DFT results

ordered GeS0.5Se0.5 (space group #11), free-standing 2D crystal, 2L | revPBE | ionization energy 4.56 eV [experiment: GeS0.5Se0.5 (alloy, Pnma): ionisation energy = 5.6 eV (XPS)]
Hf2ZrSe5Te, Zr_{Se}^× center (site 4 of 5) in a sheet, simulation box of 27 atoms | GGA-PBE | electronic density of states near the Fermi level (within about 0.4 eV) 0.381 states/eV per atom
ordered Ta0.5Nb0.5C (space group #166), niobium-site vanadium, sublattice concentration 1/7 | DFT-LDA | electronic density of states near the Fermi level (within about 0.4 eV) 0.347 states/eV per atom
L11 NiCu, V_{Ni}^× center, simulation box of 32 atoms | GGA-PBEsol | largest local spin magnetic moment μ_spin 0.183 μB
W2Se3S (space group Cm) | PBE+D3(BJ) | unit cell dimension a 25.93 Å | lattice parameter b 3.249 Å | lattice parameter c 5.622 Å | ρ 9.143 g/cc | nearest-neighbor distance averaged over all atoms 2.471 Å | β angle of the conventional unit cell 102.4 °
ordered Mg0.5Zn0.5O (space group #59), (010) slab, 6.4 Å thick | MACE-MPA-0 (machine-learned potential) | surface energy γ 0.75 J m-2
ordered Si0.25Ge0.75 (space group #156) | GGA-PBEsol | E_form 0.03 eV per atom
ordered Si1.5Ge0.5C (space group #119), (100) slab, 8.2 Å thick | GGA-PBEsol | surface energy γ 1.31 J m-2
In2NAs (space group #31), (100) slab, 7.8 Å thick | r2SCAN meta-GGA | electron affinity (EA) 4.30 eV
In3AsSb2 (space group #156), Pb_{In} center (next to 1 As and 3 Sb), sublattice concentration 1/12 | GGA-PBEsol | electronic density of states near the Fermi level (within about 0.4 eV) 0.127 states/eV per atom
Hf3ZrSe8, sheet | GGA-PBEsol | calculated band gap 0.38 eV
Hf5Zr2N7 (space group #71), O_{N} center (site 3 of 4), 14.3% O substitution | DFT-LDA | electronic density of states near the Fermi level (within about 0.4 eV) 0.311 states/eV per atom
NbNiSi (space group #216), Mn_{Nb} center, sublattice concentration 1/8 | GGA-PBEsol (remark: doubtful) | electronic density of states near the Fermi level (within about 0.4 eV) 0.623 states/eV per atom | DOS spin polarization near E_F 2.18 %
Ga2PSb (space group R-3m), (11-20) surface, 5.6 Å film | optB88-vdW (remark: doubtful: it includes the strain energy of another functional's geometry) | surface energy γ 0.66 J m-2
NbTaV2O8 (space group #6) | r2SCAN meta-GGA | magnetic moment per atom 0.33 μ_B/atom
TiAl3-type NbGa3, (100) slab, 5.7 Å thick | GGA-PBE | electronic density of states near the Fermi level (within about 0.2 eV) 0.747 states/eV per atom
RbMo3Te3 (space group #176) | PET-OMAD-S (machine-learned potential) | volume per atom 27.3 Å3/atom
Si3CGe2 (space group #8), B_{Si} center (site 2 of 6), sublattice concentration 1/18 | PET-MAD-S 1.6 (machine-learned potential) | substitution energy 0.51 eV
ReNCl4 (space group I4), Tc substituting for Re, 1 in 4 | PET-OMat-S (machine-learned potential) (remark: doubtful: it includes the strain energy of another functional's geometry) | substitution energy 0.52 eV
ZrTi2N3 (space group Immm) | rSCAN (remark: doubtful: it includes the strain energy of another functional's geometry) | E_form -1.93 eV per atom
CdCoF4 (space group #65), (010) slab, 3.5 Å thick | RPBE | surface energy γ 0.60 J m-2
In2Al5GaAs8 (space group Imm2) | GGA-PBEsol | m_h* (harmonic average over directions) 0.157 m0 | excess enthalpy over a mechanical mixture of Amm2 InGa3As4 and Amm2 InAl3As4 0.669 meV per atom
orthorhombic PdS2, S_{Pd}^× center, palladium-rich, 24 atoms/cell | rev-vdW-DF2 | E_form 2.49 eV
ordered Ge0.5Sn2.5N4 (space group #6) | PET-OMat-S+D3(BJ) (machine-learned potential) | volume per atom 15.6 Å3/atom
1T-ZrTe2 (space group P-3m1), Cl substituting for Te, 1 in 18 | PBE+D3(BJ) | electronic density of states near the Fermi level (within about 0.4 eV) 0.364 states/eV per atom
La2Pd2Cd (space group #127), (101) slab, 5.3 Å thick | GGA-PBEsol (remark: doubtful) | electronic density of states near the Fermi level (within about 0.2 eV) 0.707 states/eV per atom
rock-salt GeTe (space group Fm-3m) | DFT-LDA (remark: doubtful: the cell's symmetry or starting geometry may have kept it from a lower structure) | nearest-neighbor distance averaged over all atoms 2.922 Å | minimum interatomic distance 2.922 Å
MgZr2O5 (space group Cmcm), (001) surface, 15.6 Å film | GGA-PBEsol | calculated band gap 3.83 eV
antifluorite Li2Se, (111) slab, 3.4 Å thick | GGA-PBEsol | calculated band gap 3.12 eV
NaCu3TiSe4 (space group P-43m) | GGA-PBEsol | volume per atom 21.6 Å3/atom
ordered Ba0.5Ca0.5Si2 (space group #20) | WC (remark: doubtful: it includes the strain energy of another functional's geometry) | E_form -0.45 eV per atom
TiHfCN (space group #99), O_{N} center (next to 1 Hf and 5 Ti), sublattice concentration 1/8 | MACE-MPA-0 (machine-learned potential) | substitution energy -1.93 eV